Simulation summary

In experiments on unstrained LiGaO2 (Pna21), the band gap is 5.2 eV. With HSE06@PBE, we obtain for LiGaO2 (lithium gallate) (space group Pna21, orthorhombic) (-0.5% strain applied along the [010] axis) a theoretical minimum direct band gap of 5.033 eV.
With hybrid DFT (HSE06), we obtain for double perovskite Ba2CdWO6 (space group Fm-3m) a theoretical minimum direct band gap of 4.722 eV.
With hybrid DFT (HSE06), we obtain for PdSnZr (space group F-43m, cubic) (-0.75% equibiaxial strain in (111)) a theoretical minimum direct band gap of 1.385 eV.
With HSE06@PBE, we obtain for MgCdHg3ZnTe6 (space group P1) a theoretical minimum direct band gap of 0.916 eV.
With r2SCAN+rVV10, we obtain for GeIn2MgO6 (space group P-6m2, hexagonal) (remark: doubtful: the gap is so narrow that the bands may be crossed or inverted) a theoretical minimum direct band gap of 0.328 eV.
With PBE0, we obtain for RbAsF6 (rubidium hexafluoroarsenate) (space group R-3, rhombohedral) a theoretical minimum direct band gap of 8.081 eV.
With DFT (PBE), we obtain for HfZrTi2O8 (space group Amm2) a theoretical minimum direct band gap of 2.425 eV.
When unstrained GaAs (F-43m) is measured, the band gap is 1.42 eV (300 K, bulk). With hybrid DFT (HSE06), we obtain for GaAs (space group P63mc) (on the lattice of GaP) a theoretical minimum direct band gap of 1.822 eV.
Calculations on Mg5Cd3S8 (space group P-4) (+1% uniaxial strain along [100]) with GLLB-SC yield a theoretical minimum direct band gap of 4.512 eV.
In the lab, SiO2 (P42/mnm) shows an optical gap of 8.75 eV (single crystal, 290 K, optical absorption threshold). Calculations on SiO2 (silica) (space group Ima2, orthorhombic) with DFT (PBE) yield a theoretical minimum direct band gap of 5.934 eV.
When unstrained GeO2 (rutile, P42/mnm) is measured, the band gap is 4.6 eV. With GW (G0W0@PBEsol), we obtain for rutile germania (-1% equibiaxial strain in (001)) a theoretical minimum direct band gap of 3.809 eV.
Calculations on AlAsBN (space group P-6m2, hexagonal) (constrained to the AlBNP lattice) with PBE+D3 yield a theoretical minimum direct band gap of 0.632 eV.
With rev-vdW-DF2, we obtain for ScInN2 (space group R-3m) a theoretical minimum direct band gap of 2.321 eV.
Measurements on unstrained LaCuOSe (tetragonal, P4/nmm) find a band gap of 2.82 eV (direct). Calculations on LaCuOSe (lanthanum copper oxyselenide) (space group P4/nmm, tetragonal) (+3% equibiaxial strain in (001)) with HSE03 yield a theoretical minimum direct band gap of 2.414 eV.
Measurements on unstrained GaN (wurtzite, P63mc) find a band gap of 3.44 eV (300 K). With GLLB-SC, we obtain for GaN (gallium nitride) (+1% equibiaxial strain in (0001)) a theoretical minimum direct band gap of 3.085 eV.
Calculations on AlInO6Sc2 (space group R3, rhombohedral) with DFT (PBE) yield a theoretical minimum direct band gap of 3.456 eV.
Calculations on MoSe8W3 (space group P-6m2, hexagonal) (-3% equibiaxial strain in (0001)) with HSE06@PBE yield a theoretical minimum direct band gap of 2.118 eV.
Calculations on LaBiAl2O6 (space group I-42m) (+1.5% biaxial strain in the (001) plane) with HSE06@PBE yield a theoretical minimum direct band gap of 3.979 eV.
Calculations on CdMgO4Zn2 (space group P3m1, trigonal) (-0.75% equibiaxial strain in (0001)) with HSE06@PBE yield a theoretical minimum direct band gap of 1.904 eV.
Calculations on Al2InN3 (space group P3m1, trigonal) (-3% strain applied along the [1-100] axis) with PBEsol+D3 yield a theoretical minimum direct band gap of 0.515 eV.
Experiment gives HfO2 (monoclinic, P21/c) a smallest direct gap of 5.61 eV (powder, 300 K, diffuse reflectance). With DFT (r2SCAN), we obtain for rutile hafnia a theoretical minimum direct band gap of 4.437 eV.
With HSE06@PBE, we obtain for O9TeW2 (space group Cmmm, orthorhombic) a theoretical minimum direct band gap of 3.072 eV.
With PBEsol0, we obtain for SnF2 (stannous fluoride) (space group P41212, tetragonal) (+2% equibiaxial strain in (110)) a theoretical minimum direct band gap of 5.513 eV.
When PbTe (Fm-3m) is measured, the smallest direct gap is 0.32 eV (rocksalt, 300 K). With GW (G0W0@PBE), we obtain for B1 lead telluride a theoretical minimum direct band gap of 1.028 eV.